Crystal	Space group	Case	Functional	Cell volume per atom [Å³ per atom]	measured
Li2Se	Fdd2	-	GGA-PBEsol	17.1	Li2Se (Fm-3m): volume = 18.05 Å³/atom (diffraction)
Co2NbSi2	I4/mmm	-	GGA-PBEsol	12.5	-
InCuSb	F-43m	-	BEEF-vdW	23.5	-
NaZnSH	R-3m	-	r²SCAN	16.5	-
ordered CsAuSe0.5Te0.25S0.25	Imm2	-	GGA-PBEsol	36.0	-
C3Si2Ti	P3m1	-	GGA-PBEsol	11.2	-
BiK2Li4Sb	Pmm2	uniaxially strained by -1.5% along [001]	MACE-MPA-0 (machine-learned potential)	28.5	-
Sc2GaN3	I4/mmm	-	HSE	10.8	-